PET-OMat-S (machine-learned potential) run on Si6Ge3CSn2 in P1 finished: Hill-averaged shear modulus G_H = 43.48 GPa, VRH-averaged elastic modulus E = 109.4 GPa, highest Γ-point phonon frequency of the simulation cell = 628.7 cm^-1, energy relative to the composition-weighted average of Si3Ge2Sn and Si3C2Sn in their Cm forms = 45.26 meV per atom
PBEsol run on rutile germanium dioxide, Hf_Ge center, 1/8 substitution finished: calculated largest spacing between adjacent energy levels near the Fermi level = 1.688 eV, calculated electronic gap between occupied and empty levels = 1.688 eV; vs observed: undoped GeO2 (rutile, P42/mnm): band gap = 4.68 eV (10 K, optical absorption)
PBE run on LaSc2GaO6 in R3 finished: hole conductivity effective mass (directional harmonic mean) = 1.782 m_0
PBE run on Cd3Zn3S4Se2 in P3m1 finished: hole conductivity effective mass (directional harmonic mean) = 0.331 m_0
AM05 run on FeNi2 (110) in I4/mmm, t_film = 7.1 Å finished: electronic density of states near the Fermi level (within about 0.2 eV) = 1.119 states/eV per atom, highest spin moment of any atom = 3.016 μ_B
PBE run on BaNi2As2 in C2/m finished: mean atomic volume = 21 Å^3/atom
PBE+D3(BJ) run on BiSbSeTe2 in C2/m, isolated sheet, 2-layer-thick film finished: calculated bandgap energy = 0.4 eV
BLYP run on TaS (tantalum monosulfide) in P-6m2, (11-20) surface plane, t_film = 9.8 Å finished: electron work function = 3.5 eV